Calculated properties

formula	symmetry	system	method	remark	result	observed
Ta4HfNbC2N4	P3m1, No. 156	-	PBE	-	density of states N(E) averaged over approximately EF ± 0.4 eV 0.458 states/eV per atom	-
Zr2CN	R-3m	-2.25% uniaxial strain along [11-20], other dimensions held	PET-OMAD-S (machine-learned potential)	-	strain energy Es 8.564 meV atom⁻¹; uniaxial stress σ (positive in tension) -10.23 GPa	-
ZrO2	Pca21	-	PBE	doubtful: it includes the strain energy of another functional's geometry	energy relative to the P21/c phase 21.89 meV atom⁻¹	-
HfZr3Ti2N6	Amm2, No. 38	(001)-plane biaxial strain: -3%	r2SCAN	-	volume per atom 10.8 Å3/atom	-
ordered NiSn0.75Si0.25	Pm, No. 6	-	rSCAN	doubtful: it includes the strain energy of another functional's geometry	formation energy per atom -0.20 eV atom⁻¹	-
AlSc2N3	C2/m, No. 12	C2/m-ordered, unlike-pair fraction 50%	PET-MAD-S 1.6 (machine-learned potential)	-	volume per atom 10.4 Å3/atom	-
VPtSSe3	P3m1, No. 156	(0001)-plane biaxial strain: -4.5%	PBE+D3(BJ)	doubtful: the average over energy may be far from the value at the Fermi level itself, and can even change the other way	density of states N(E) averaged over approximately EF ± 0.2 eV 0.469 states/eV per atom	-
ordered RuGe0.25Si0.75	R3, No. 146	-	PET-OMat-S (machine-learned potential)	-	Hill shear modulus 83.13 GPa; E_VRH 217.1 GPa; elastic constant C11 319.4 GPa; elastic constant C12 132.4 GPa; elastic constant C13 109.8 GPa; elastic constant C33 335.6 GPa	-
MgZnTe2	P3m1	-	r2SCAN	-	volume per atom 31.1 Å3/atom	-
HfSe2	P21/c, No. 14	(100)-plane biaxial strain: +1%	HSE06@PBE	-	theoretical minimum direct band gap 1.770 eV	unstrained HfSe2 (1T, P-3m1): smallest direct gap = 2.02 eV (reflectivity)
WO3	Pm-3m, No. 221	-	GW (G0W0@PBE)	-	theoretical bandgap energy 0.89 eV	WO3 (P21/c): band gap = 2.75 eV (crystalline)
ordered Al0.5Sc0.5N	P3m1, No. 156	-	vdW-DF2	doubtful: it includes the strain energy of another functional's geometry	formation energy per atom -1.74 eV atom⁻¹	-
Pt4TiSi3	Pm, No. 6	-	PBE	-	density of states N(E) averaged over approximately EF ± 0.2 eV 0.352 states/eV per atom	-
SnSi5C6	C2, No. 5	-	GFN1-xTB (tight binding)	-	theoretical minimum direct band gap 1.971 eV	-
Zn4Se3Te	P3m1	-	Stillinger-Weber (force field)	without LO-TO splitting	highest-frequency Γ mode without LO–TO splitting 327 cm^-1	-
Ta2NbN3	P-6, No. 174	-	SCAN	doubtful	density of states N(E) averaged over approximately EF ± 0.2 eV 0.092 states/eV per atom	-
ordered Sn0.75Ge0.25O2	Cmmm, No. 65	-	r2SCAN	without LO-TO splitting	highest-frequency Γ mode without LO–TO splitting 789 cm^-1	-
SnSe2	-	sheet, +0.5% biaxial strain in its plane	PBE	-	ionization potential 6.09 eV	-
ScSbSeTe2	-	two-dimensional (2D) nanosheet, same cell size and shape as AsSbSeTe2	PBE	-	electron affinity (EA) 4.20 eV	-
dhcp Pd	P63/mmc	+3% biaxial strain in the (0001) plane	GFN1-xTB (tight binding)	without LO-TO splitting	highest-frequency Γ mode without LO–TO splitting 197 cm^-1	-
ordered Ge0.5Si0.5O2	C2/m, No. 12	-	r2SCAN	-	volume per atom 9.4 Å3/atom	-
CdSiBi2	P3m1, No. 156	-	PET-MAD-S 1.6 (machine-learned potential)	-	minimum optical phonon frequency ω_min at the Γ point (imaginary modes negative) 28.92 cm^-1	-
In2AlN2As	P3m1, No. 156	-	r2SCAN	without LO-TO splitting	highest-frequency Γ mode without LO–TO splitting 628 cm^-1	-
Au5Sn	R32	-	PBE	-	volume per atom 18.7 Å3/atom	volume = 17.88 Å³/atom (diffraction)
WPI	-	two-dimensional (2D) nanosheet, +1.5% in-plane biaxial strain	MACE-MPA-0 (machine-learned potential)	-	strain energy Es 5.660 meV atom⁻¹; mean in-plane 2D stress (positive = tensile) 1.632 N/m	-
NbSn2S3Se3	P3m1	-1.5% biaxial strain in the (0001) plane	r2SCAN+rVV10	doubtful: it includes the strain energy of another functional's geometry	strain energy Es 9.510 meV atom⁻¹	-
Ru3Co	Imm2	+3% uniaxial strain along [010]	SCAN	-	density of states N(E) averaged over approximately EF ± 0.2 eV 0.967 states/eV per atom; mean carrier speed at the Fermi energy 4.185 10⁵ m/s; DOS spin polarization near EF 0.37 %; highest spin moment of any atom 1.464 μ_B	-
CaPbHfTiO6	Pm	at 6 GPa	r2SCAN	doubtful: the cells may differ in a second way, such as a distortion that only some of them made, so their differences needn't come from the stated change	CBM effective mass 1.04 m_e	-
BC2O	P2221, No. 17	-	PW91	-	volume per atom 7.2 Å3/atom	-
Ti4Ta3VC8	C2/m	-2.4% uniaxial strain along [001]	r2SCAN	-	strain energy Es 9.877 meV atom⁻¹; uniaxial stress σ (positive in tension) -12.69 GPa	-
BN	-	two-dimensional (2D) nanosheet, +2.25% in-plane biaxial strain	MS2	-	ionization potential 5.98 eV	-
InGa3O6	Cm	-0.8% biaxial strain in the (100) plane	PBEsol	-	theoretical minimum direct band gap 1.818 eV	In0.5Ga1.5O3 (alloy, monoclinic beta-Ga2O3 type (dominant), C2/m): band gap = 4.55 eV (film)